DFT results

| Formula | Space group | System | Functional | Remark | Result | lab value |
|---|---|---|---|---|---|---|
| HfC₂ | P6/mmm, No. 191 | in the HfB₂ lattice | DFT (PBEsol) | - | density of states within about 0.2 eV of the Fermi energy 0.291 states/eV per atom; Fermi-surface average of v_F 8.259 10⁵ m/s | - |
| rock-salt HfN | - | biaxial ε_∥ = -2.4%, (110) plane | DFT (PBE) | - | density of states within about 0.2 eV of the Fermi energy 0.287 states/eV per atom; Fermi-surface average of v_F 11.07 10⁵ m/s; strain energy 22.48 meV atom⁻¹; average in-plane stress (σ_xx + σ_yy)/2 (tensile > 0) -13.59 GPa | - |
| MgCu₂ | P6/mmm, No. 191 | in the LaCu₂ lattice | LDA (VWN) | - | density of states within about 0.2 eV of the Fermi energy 0.363 states/eV per atom; Fermi-surface average of v_F 9.355 10⁵ m/s | - |
| NbPt₂ | Immm, No. 71 | - | DFT-LDA | - | density of states within about 0.2 eV of the Fermi energy 0.521 states/eV per atom; Fermi-surface average of v_F 6.416 10⁵ m/s | - |
| TaMo₅Pt₂ | P4̄m2, No. 115 | - | DFT (PBEsol) | - | density of states within about 0.2 eV of the Fermi energy 1.082 states/eV per atom; Hill shear modulus 98.92 GPa; modulus of elasticity (Hill average) 265.2 GPa; c11 521.1 GPa; c12 167.7 GPa; c13 159.1 GPa | - |
| LuAuGe | P6₃mc, No. 186 | in the LaAuGe lattice | LDA (VWN) | - | density of states within about 0.2 eV of the Fermi energy 0.303 states/eV per atom | - |
| TiAu2Al | Fm-3m | - | WC | - | density of states within about 0.2 eV of the Fermi energy 0.581 states/eV per atom | - |
| rock-salt CdO | - | pressurized to 2 GPa | DFT (PBEsol) | doubtful | density of states within about 0.2 eV of the Fermi energy 0.044 states/eV per atom | - |
| TiRhAl₂ | P4/mmm, No. 123 | - | DFT (PBEsol) | - | density of states within about 0.2 eV of the Fermi energy 0.727 states/eV per atom; Fermi-surface average of v_F 3.770 10⁵ m/s; Hill shear modulus 68.75 GPa; modulus of elasticity (Hill average) 180.0 GPa; c11 218.3 GPa; c12 139.2 GPa | - |
| Ca3SnN | Pm-3m | - | PBEsol+SOC | - | density of states within about 0.2 eV of the Fermi energy 0.698 states/eV per atom | - |
| B32 LiAl | - | [110] axis strained uniaxially by -2% | DFT-LDA | - | density of states within about 0.2 eV of the Fermi energy 0.172 states/eV per atom; Fermi-surface average of v_F 5.517 10⁵ m/s; strain energy 1.945 meV atom⁻¹; σ (uniaxial, tension positive) -2.194 GPa | - |
| AlB2-type ZrB2 | P6/mmm | -2.4% biaxial strain in the (11-20) plane, other dimensions held | DFT (r2SCAN) | - | density of states within about 0.2 eV of the Fermi energy 0.095 states/eV per atom; ħω_p (directional average) 4.656 eV; (ρλ)_avg over directions 22.45 10⁻¹⁶ Ω m²; strain energy 24.69 meV atom⁻¹; average in-plane stress (σ_xx + σ_yy)/2 (tensile > 0) -16.99 GPa | - |
| V2C | P-3m1 | - | DFT (r2SCAN) | - | density of states within about 0.2 eV of the Fermi energy 0.402 states/eV per atom | - |
| Ir | - | pressurized to 7.5 GPa | DFT (r2SCAN) | - | density of states within about 0.2 eV of the Fermi energy 0.849 states/eV per atom; Fermi-surface average of v_F 8.392 10⁵ m/s; ħω_p (directional average) 10.98 eV; (ρλ)_avg over directions 3.693 10⁻¹⁶ Ω m² | Ir (Fm-3m): product of resistivity and mean free path = 3.8 10⁻¹⁶ Ω m² (film, 295 K, by Fuchs' model, Fuchs-Sondheimer fit of resistivity against thickness) |
| γ-TiAl | P4/mmm, No. 123 | +3% equibiaxial strain in (001), other strain components zero | DFT (PBE) | - | density of states within about 0.2 eV of the Fermi energy 0.966 states/eV per atom; Fermi-surface average of v_F 3.528 10⁵ m/s; ħω_p (directional average) 4.589 eV; Drude ħω_p (ab-plane component) 4.750 eV; bare c-axis plasma frequency ω_p,c 4.247 eV; (ρλ)_avg over directions 9.299 10⁻¹⁶ Ω m² | - |
| fluorite-type PtAl₂ | - | - | DFT (r2SCAN) | - | density of states within about 0.2 eV of the Fermi energy 0.375 states/eV per atom; Fermi-surface average of v_F 10.36 10⁵ m/s; ħω_p (directional average) 8.160 eV; (ρλ)_avg over directions 8.189 10⁻¹⁶ Ω m² | - |
| anti-NiAs-type NbN | - | biaxial ε_∥ = -1%, (0001) plane | DFT (r2SCAN) | - | density of states within about 0.2 eV of the Fermi energy 0.169 states/eV per atom; Fermi-surface average of v_F 4.436 10⁵ m/s; ħω_p (directional average) 3.012 eV; Drude ħω_p (ab-plane component) 2.819 eV; bare c-axis plasma frequency ω_p,c 3.365 eV; (ρλ)_avg over directions 26.27 10⁻¹⁶ Ω m² | NbN (Fm-3m): plasma energy = 7.17 eV (film, 295 K, Drude-Lorentz fit to published optical spectra), plasma energy = 8.89 eV (film, Drude-Lorentz fit to a published dielectric function), plasma energy = 10.6 eV (film, ellipsometry) |
| body-centered cubic Li | - | biaxial ε_∥ = -4.5%, (001) plane | optB88-vdW | - | density of states within about 0.2 eV of the Fermi energy 0.494 states/eV per atom; Fermi-surface average of v_F 8.088 10⁵ m/s; ħω_p (directional average) 6.675 eV; Drude ħω_p (ab-plane component) 6.695 eV; bare c-axis plasma frequency ω_p,c 6.633 eV; (ρλ)_avg over directions 9.375 10⁻¹⁶ Ω m² | unstrained Li (Im-3m): plasma energy = 6.4 eV (Drude fit to optical data), plasma energy = 6.4 eV (by fitting optical data) |
| TaNbN2 | P-3m1 | - | DFT (PBEsol) | - | density of states within about 0.2 eV of the Fermi energy 0.186 states/eV per atom; Hill shear modulus 218.9 GPa; modulus of elasticity (Hill average) 544.1 GPa; c11 645.6 GPa; c12 233.7 GPa; c13 188.1 GPa | - |
| WVC₂ | P3̄m1, No. 164 | - | LDA+SOC | - | density of states within about 0.2 eV of the Fermi energy 0.652 states/eV per atom; Fermi-surface average of v_F 3.312 10⁵ m/s | - |
| PtCu | P6₃/mmc, No. 194 | - | SCAN | - | density of states within about 0.2 eV of the Fermi energy 1.200 states/eV per atom; Fermi-surface average of v_F 2.912 10⁵ m/s | - |
| B2 CoGa | - | - | DFT (PBE) | - | density of states within about 0.2 eV of the Fermi energy 0.594 states/eV per atom; Fermi-surface average of v_F 2.614 10⁵ m/s | - |
| B2 VRu | Pm-3m | +5.4% shear strain between [001] and [110] | TPSS | - | density of states within about 0.2 eV of the Fermi energy 1.571 states/eV per atom; Fermi-surface average of v_F 3.050 10⁵ m/s; strain energy 14.29 meV atom⁻¹; shear stress 6.138 GPa | - |
| Au | - | - | MS2 | - | density of states within about 0.2 eV of the Fermi energy 0.280 states/eV per atom; Fermi-surface average of v_F 13.52 10⁵ m/s | - |